First-principles data

We ran DFT-r2SCAN on Ti7Pt8AlSi8 (F-43m) and found that its mean surface energy of the equilibrium shape is 1.82 J/m², its flatness of the equilibrium shape is 1, its elongation of the equilibrium shape is 1, its sphericity of the equilibrium shape is 0.92 and its formation energy of a 5 nm particle is -0.749 eV per atom. When cubic Dy₅Tm₃Ir₂In₂ (F-43m) is calculated with DFT-r2SCAN, the volume is 25.8 Å³/atom. We ran r²SCAN+D4 on orthorhombic BiO(IO₃) (Pca2₁) and found that its volume is 14.8 Å³/atom. When it is measured, the volume is 14.96 Å³/atom (296 K, diffraction). We ran DFT-r2SCAN on the (10-10) facet of hexagonal InAlO₃ (P6₃/mmc) and found that its ionization energy is 5.75 eV. When tetragonal TaNbO₅ (I4₁md) is calculated with DFT-r2SCAN, the volume is 13.8 Å³/atom. When monoclinic CsB₄O₆ (P2₁/c) is calculated with DFT-r2SCAN, the shear modulus is 14 GPa and the Young's modulus is 37 GPa. We ran DFT-r2SCAN on NaNb2O5 (Cmcm) and found that its net magnetic moment is 0.00 μB/atom. When ZrV(BO3)2 (R-3) is calculated with DFT-r2SCAN, the formation energy is -2.86 eV/atom. When Heusler Co₂TiSi is calculated with DFT-r2SCAN, the spin polarisation of the current, negative for the minority spin is 100 %, the lowest plasma frequency of any direction is 2.99 eV, the highest plasma frequency of any direction is 2.99 eV, the resistivity times mean free path is 25.0 10⁻¹⁶ Ω m², the resistivity times mean free path, along the best axis is 25.0 10⁻¹⁶ Ω m² and the resistivity times mean free path, along the worst axis is 25.0 10⁻¹⁶ Ω m². When trigonal Tl₃Ga₃(TeO₆)(AsO₄)₂ (P321) is calculated with DFT-HSE06, the calculated least direct gap is 3.62 eV, the calculated band gap with spin-orbit coupling is 3.57 eV, the density is 6.39 g/cm³ and the energy above competing phases is 18 meV/atom. When the (0001) facet of trigonal Mg₉W₁₂(OH)₂S₂₄Br₁₆ (P3) is calculated with DFT-r2SCAN, the surface energy is 0.02 J/m2. When rhombohedral Na₃TlLa₃YSe₈ (R-3m) is calculated with r²SCAN+rVV10, the shear modulus is 23 GPa and the Young's modulus is 58 GPa. When antifluorite Be₂C is calculated with r²SCAN+rVV10, the formation energy is -0.28 eV/atom. In experiments on it, the formation enthalpy is -116.97 kJ/mol (298 K). When monoclinic Mg₂ZnTe₃ (C2/m) is calculated with r²SCAN+rVV10, the net magnetic moment is 0.00 μB/atom. We ran r²SCAN+rVV10 on rhombohedral Pt₃Te₂ (R-3m) and found that its shear modulus is 16 GPa and its Young's modulus is 45 GPa. We ran DFT-r2SCAN on trigonal Ta₁₂C₁₁Sb (P-3m1) and found that its formation energy is -0.63 eV/atom. We ran r²SCAN+rVV10 on rhombohedral RbHf₂Zr₂N₅ (R-3m) and found that its bulk modulus is 179 GPa. We ran r²SCAN+rVV10 on the (001) surface of Ag2W5S12 (P2) and found that its surface energy is 0.13 J/m2. When the Agᵢ defect in TiO₂-II is calculated with the study of a defect (r²SCAN, against HSE06's band edges), the defect's formation energy in mid-gap, under the growth that favours it is 4.45 eV and the mid-gap cost of interstitial Ag from its element is 4.45 eV. We ran DFT-r2SCAN on the (110) facet of tetragonal ScHfN₂ (P4/nmm) and found that its surface energy is 1.59 J/m2. We ran r²SCAN+U on monoclinic SrMn₄(PO₄)₆ (P2₁) and found that its shear modulus is 70 GPa and its Young's modulus is 173 GPa. When Cs4Mg3GeI12 (R-3m) is calculated with r²SCAN+rVV10, the net magnetic moment is 0.00 μB/atom. We ran G0W0 from r²SCAN on SrBe3O4 (P-62c) and found that its least direct gap by G0W0 from r2SCAN is 6.78 eV and its excess of the least direct gap over the band gap by G0W0 from r2SCAN is 0.00 eV. When rhombohedral Mg₆Ti₉N₁₆ (R-3m) is calculated with DFT-r2SCAN, the formation energy is -1.58 eV/atom.